When AgCuAl2 (P-6m2) (-1% biaxial strain in the (0001) plane) is calculated with PET-MAD-S 1.6 (machine-learned potential) (remark: without LO-TO splitting), the highest optical phonon frequency at Γ is 289 1/cm.
We ran PET-OMat-S (machine-learned potential) on ordered NaCaAs₀.₅Sb₀.₅ (P4mm) (remark: without LO-TO splitting) and found that its highest optical phonon frequency at Γ is 216 1/cm.
When a nanosheet of ordered W₀.₅Mo₀.₅Te₂ is calculated with Stillinger-Weber (force field) (remark: without LO-TO splitting), the highest optical phonon frequency at Γ is 315 1/cm.
When In2TeS (Fmmm) is calculated with DFT (PBEsol) (remark: without LO-TO splitting), the highest optical phonon frequency at Γ is 299 1/cm.
When rock-salt VN (Fm-3m) is calculated with GFN1-xTB (tight binding) (remark: without LO-TO splitting), the highest optical phonon frequency at Γ is 350 1/cm.
We ran PBE+D3(BJ) on rock-salt AsLa (Fm-3m) (+1.5% axial strain in the [110] direction) (remark: without LO-TO splitting) and found that its highest optical phonon frequency at Γ is 134 1/cm.
When ScInO3 (R3c) is calculated with DFT (r2SCAN) (remark: without LO-TO splitting), the highest optical phonon frequency at Γ is 637 1/cm.
We ran PET-OMAD-S (machine-learned potential) on ordered Si₂.₅Ge₀.₅C₂ (R3m) (remark: without LO-TO splitting) and found that its highest optical phonon frequency at Γ is 867 1/cm.
When In₅Li₆Sn (P3m1) is calculated with SevenNet-0 (machine-learned potential) (remark: without LO-TO splitting), the highest optical phonon frequency at Γ is 249 1/cm.
We ran DFT (PBE) on cubic O₃SrTi (+1% axial strain in the [001] direction) (remark: without LO-TO splitting) and found that its highest optical phonon frequency at Γ is 510 1/cm. Experiment gives unstrained O3SrTi (cubic perovskite, Pm-3m) a highest zone-centre phonon of 546.1 cm⁻¹ (single crystal, 300 K, FTIR reflectivity).
When C15 NaPt₂ is calculated with SevenNet-l3i5 (machine-learned potential) (remark: without LO-TO splitting), the highest optical phonon frequency at Γ is 226 1/cm.
When Al3NP2 (P3m1) is calculated with DFT (r2SCAN) (remark: without LO-TO splitting), the highest optical phonon frequency at Γ is 691 1/cm.
We ran PBE+D3(BJ) on hcp Mg (remark: without LO-TO splitting) and found that its highest optical phonon frequency at Γ is 280 1/cm. In experiments on it, the highest zone-centre phonon is 241 cm⁻¹ (hcp, 290 K, Γ3+ mode, from force-constant fit to measured phonon data).
We ran PBE+D3(BJ) on ordered W₀.₇₅Mo₀.₂₅S₂ (P-6m2) (-2.25% equibiaxial strain in (0001)) (remark: without LO-TO splitting) and found that its highest optical phonon frequency at Γ is 476 1/cm.
We ran DFT (r2SCAN) on CuPt-ordered Ga₀.₅Al₀.₅As (R3m) (remark: without LO-TO splitting) and found that its highest optical phonon frequency at Γ is 364 1/cm.
We ran revPBE+D3(BJ) on a sheet of Si (remark: without LO-TO splitting) and found that its highest optical phonon frequency at Γ is 592 1/cm.